Simulation summary

SnSiGe2 (P-4m2) | revPBE | calculated energy band gap 0.00 eV
Hf2ZrSnO8 (P1), +2.4% uniaxial strain along [001] | HSE06@PBE | calculated energy band gap 5.35 eV
tetragonal Nb$_{2}$O$_{5}$ (I4/mmm) | HSE06@PBE | calculated energy band gap 2.91 eV [lab value: Nb2O5 (phase not stated): band gap = 3.49 eV]
ordered Ba0.5Sr0.5HfO3 (P4/mmm) | HSE06 | calculated energy band gap 5.19 eV
tetragonal HfO$_{2}$, -1.5% uniaxial strain along [100] | GW (G0W0@LDA) | calculated energy band gap 6.38 eV [lab value: unstrained HfO2 (phase not stated): band gap = 5.8 eV (approximate value)]
GeSi3 (P3m1), at 2 GPa | GW (G0W0@LDA) | calculated energy band gap 0.81 eV
tetragonal Mn$_{3}$Rh$_{3}$Sn$_{2}$ (P4mm), on the lattice of Mn3Fe3Sn2 | LDA (VWN) | calculated energy band gap 0.00 eV
rhombohedral Al$_{2}$Te$_{3}$ (R3) | GW (G0W0@PBE) | calculated energy band gap 1.48 eV [lab value: Al2Te3 (phase not stated): band gap = 2.4 eV]
tetragonal Li$_{2}$La$_{2}$Si$_{3}$O$_{10}$ (I4/mmm) | PBE0 | calculated energy band gap 5.03 eV
rock-salt PbTe, -2% uniaxial strain along [001] | HSE06@PBE | calculated energy band gap 1.08 eV [lab value: unstrained PbTe (Fm-3m): band gap = 0.3 eV (298 K)]
CuCrSnS4 (Imma) | PBEsol | calculated energy band gap 0.42 eV [lab value: CuCrSnS4 (cubic, Fd-3m): band gap = 0.9 eV]
hexagonal In$_{2}$PCl (P$\bar{6}$m2) | PBE+D2 | calculated energy band gap 0.64 eV
tetragonal Co$_{6}$ZnGeC$_{2}$ (P4/mmm), +1.6% biaxial strain in the (001) plane, other dimensions held | PBE | calculated energy band gap 0.00 eV
cubic K$_{2}$LuAgI$_{6}$ (Fm$\bar{3}$m) | vdW-DF2 | calculated energy band gap 2.25 eV
bct Si (I4/mmm) | HSEsol (remark: doubtful: the step to a band edge, which was taken from another method's bands, may not hold here) | calculated energy band gap 0.70 eV [lab value: Si (cubic, Fd-3m): band gap = 1.11 eV]
Hg2ZnTe3 (Imm2) | mBJ | calculated energy band gap 0.53 eV
tetragonal Fe$_{3}$Co$_{3}$Mg$_{2}$C$_{2}$ (P4mm), +1% uniaxial strain along [110], other dimensions held | LDA | calculated energy band gap 0.00 eV
ScAlN2 (C2/m), +3% biaxial strain in the (001) plane | HSE06 | calculated energy band gap 1.82 eV
tetragonal AlZrCN (P4/mmm), -0.75% biaxial strain in the (001) plane | PBEsol | calculated energy band gap 0.00 eV
orthorhombic Mg$_{3}$AsBi (Cmme), at 2 GPa | r2SCAN+D3(BJ) | calculated energy band gap 0.00 eV
trigonal Ga$_{3}$PAs$_{2}$ (P3m1) | PBEsol | calculated energy band gap 0.77 eV
trigonal Cu$_{2}$GaAlO$_{4}$ (P$\bar{3}$m1) | r2SCAN | calculated energy band gap 1.51 eV [lab value: CuAl0.5Ga0.5O2 (alloy, R-3m): band gap = 2.84 eV (optical absorption)]
hexagonal TiZn$_{2}$ (P6$_{3}$/mmc), -1.5% uniaxial strain along [11-20] | TPSS | calculated energy band gap 0.00 eV
CdHgTe2 (P-4m2) | LDA | calculated energy band gap 0.00 eV
trigonal Cd$_{2}$HgS$_{2}$Se (P3m1), at 2 GPa | AM05 (remark: doubtful: the differences between the cells may be largely numerical noise or rounding) | calculated energy band gap 0.20 eV
SnSTe (P3m1), +1% uniaxial strain along [0001] | r2SCAN+D3(BJ) | calculated energy band gap 0.00 eV
monoclinic Sn$_{2}$S$_{3}$Se (P2$_{1}$/m) | r2SCAN+D3(BJ) | calculated energy band gap 1.10 eV
cubic SiSn (F$\bar{4}$3m) | r2SCAN | calculated energy band gap 0.77 eV
hexagonal SiC (P6$_{3}$mc), +0.8% biaxial strain in the (0001) plane | HSE06@PBE | calculated energy band gap 2.90 eV [lab value: unstrained SiC (4H, P63mc): band gap = 3.23 eV (300 K)]
orthorhombic SnC$_{2}$O$_{6}$ (C222) | PBEsol0 | calculated energy band gap 4.72 eV
Na2ReSe4 (No. 189) | PBE | calculated energy band gap 0.00 eV
rhombohedral MgHgZn$_{4}$S$_{6}$ (R3m) | r2SCAN | calculated energy band gap 1.58 eV